Computed values

C14 Os2Sc | PBE | m_spin(Os): 0.00 Bohr magnetons
C14 YOs2 [P63/mmc] | HSEsol | m_spin(Os): 0.17 Bohr magnetons
orthorhombic perovskite OsNaO3 | r2SCAN+D3 | m_spin(Os): 1.03 Bohr magnetons; vs observed: ordered moment = 1 μB (perovskite, for Os)
pyrochlore Os2KO6 | HSE06+D3 | m_spin(Os): 1.20 Bohr magnetons